Computed values

W5N6 in P63/mcm | r2SCAN+rVV10 | formation enthalpy -0.58 eV per atom
ScNbC2 in R-3m | DFT (r2SCAN) | magnetic moment per atom 0.00 μ_B/atom
NbVO5 in Pnma | DD-r2SCANH with spin-orbit coupling | calculated bandgap 4.42 eV
BaRuO4 in Pna21 | DFT (r2SCAN) | crystal density 5.01 g/cm^3 | energy above the convex hull of competing phases 8 meV per atom | atomisation energy per atom 5.09 eV per atom
(101)-oriented Ag2Ga2Te3Se surface in C2 | r2SCAN+rVV10 | surface energy 0.43 J/m2
KLa12BiSn2O24 in R3 | DFT (r2SCAN) | formation enthalpy -3.10 eV per atom
Sr2Ni2GeP in Cmc21 | DFT (r2SCAN) | compression modulus 71 GPa
LiTl8YCu6F24 in Pm-3 | a learned potential, on slabs that it relaxed and DFT didn't | ⟨γ⟩_Wulff (MLIP-relaxed slabs, not DFT-relaxed) 0.46 J/m2 | percentage area of the dominant form in the equilibrium habit, from slabs optimised with a machine-learned interatomic potential and not DFT 72 % | equilibrium morphology flatness from MLFF-optimised slabs without DFT re-optimisation 1 | equilibrium morphology elongation (slabs optimised with an ML potential, not with DFT) 1 | Wulff particle sphericity Ψ (surface slabs relaxed by a machine-learning force field, not DFT) 0.95
Sr2AuReO6 in P21/c | DFT (r2SCAN) | crystal density 6.71 g/cm^3 | energy above the convex hull of competing phases 107 meV per atom | atomisation energy per atom 5.30 eV per atom
(001)-oriented Ni10Ir5OsTe32 surface in C2/m | the study of adsorption in HSE06+D4 (starting from r2SCAN's structures) | ΔE_H* (HSE06+D4) -0.45 eV | ΔE_S* (HSE06+D4) 0.18 eV | hydrogen adsorption energy minus sulfur adsorption energy using HSE06 with the D4 dispersion correction -0.63 eV
Ca4NiHf3O12 in P-1 | r2SCAN+U | crystal density 6.53 g/cm^3 | energy above the convex hull of competing phases 50 meV per atom
ZnInAl4As5Te in Pmc21 | DFT (r2SCAN) | average volume per atom 24.6 A^3/atom
AcAl3Te6 in P4/ncc | r2SCAN+rVV10 | formation enthalpy -0.88 eV per atom
(110)-oriented VFeBi surface in F-43m | DFT (r2SCAN) | E_vac − EF 4.34 eV
La2NiTiO6 in P21/c | DFT (r2SCAN) | crystal density 6.59 g/cm^3 | energy above the convex hull of competing phases -30 meV per atom | atomisation energy per atom 6.63 eV per atom
Na2LiAs in P63/mmc | the study of doping limits (r2SCAN, against HSE06's band edges) | p-type pinning energy relative to the VBM -0.29 eV | n-type doping limit (E_CBM − EF) -0.62 eV
BaSrSi3O8 in P21/c | DFT (r2SCAN) | mean surface energy of the equilibrium morphology 0.86 J/m2 | area fraction of the dominant facet family in the Wulff shape 30 % | flatness of the minimum-surface-energy crystal shape 1.2 | elongation of the equilibrium crystal habit 1.19 | equilibrium morphology sphericity 0.89 | energy of formation of a 5 nm nanocrystal -3.079 eV per atom
Cs2Te in Pnma | r2SCAN+rVV10 | formation enthalpy -1.26 eV per atom [experiment: formation enthalpy -363 kJ/mol (at 298.15 K, by solution calorimetry)]
Cu7Ge in Fm-3m | DFT (r2SCAN) | formation enthalpy 0.01 eV per atom
In4SeS3 in P3m1 | r2SCAN+rVV10 | rigidity modulus 17 GPa | Young's modulus 42 GPa
(10-12)-oriented Ti3Ga2N2 surface in P-3m1 | DFT (r2SCAN) | E_vac − EF 3.69 eV
(0001)-oriented Sc4O4(OH)2Se surface in R-3m | HSE06, as a correction to r2SCAN+rVV10 | ionisation energy (IE) of the most stable crystal face calculated with HSE06 1.71 eV | electron affinity (EA) from the HSE06 hybrid functional -0.40 eV
La2NiGaO6 in P21/c | r2SCAN+U | maximum local magnetic moment 1.09 μ_B | saturation magnetization 0.10 T | ferromagnetic stabilization energy relative to the lowest competing magnetic order 15 meV per magnetic atom
(100)-oriented TlRh2O4 surface in Pnma | DFT (r2SCAN) (remark: perhaps lowered by a distortion) | surface energy 0.61 J/m2
BaPdO3 in P63/mmc | an optimally tuned hybrid with spin-orbit coupling | calculated bandgap 1.53 eV
BaBeO2 in R-3c, interstitial Au | the study of a defect (r2SCAN, against HSE06's band edges) | defect formation energy for a midgap Fermi level, minimized over the allowed atomic chemical potentials 2.42 eV | Au_i formation energy (EF at midgap, elemental Au reference) 2.42 eV
MgInAsTe in P3m1, temperature: 300, doping: 19 | r2SCAN with spin-orbit coupling | electron conductivity effective mass at 300 K and a carrier concentration of 10¹⁹ cm⁻³ 0.10 m0 | peak thermoelectric power factor (PF) for electrons at 300 K with a constant relaxation time of 10 fs 1.1 μW/(cm K²) | n-type PF_max (best axis, 300 K, τ = 10 fs) 1.4 μW/(cm K²) | hole inertial (conductivity) effective mass at 300 K for p = 10¹⁹ cm⁻³ 0.60 m0 | peak thermoelectric power factor (PF) for holes at 300 K with a constant relaxation time of 10 fs 4.6 μW/(cm K²) | doping-optimized p-type power factor along the most favorable axis at 300 K for a 10 fs scattering time 4.8 μW/(cm K²)
Mg3CdV4F16 in Cmm2, (010) surface | r2SCAN+U | surface energy 0.74 J/m2
ScTi5N3 in C2/m | DFT (r2SCAN) | average volume per atom 12.8 A^3/atom
ZrIr in P21/m | DFT (r2SCAN) | rigidity modulus 55 GPa | Young's modulus 151 GPa
Mg2TaN3 in P21/c | DFT (r2SCAN) | ε∞ (r2SCAN) 7.11
chalcopyrite MgSiP2, neutral Mg monovacancy (V_Mg) | DFT (r2SCAN) | vacancy-induced change in total magnetic moment 0.00 μ_B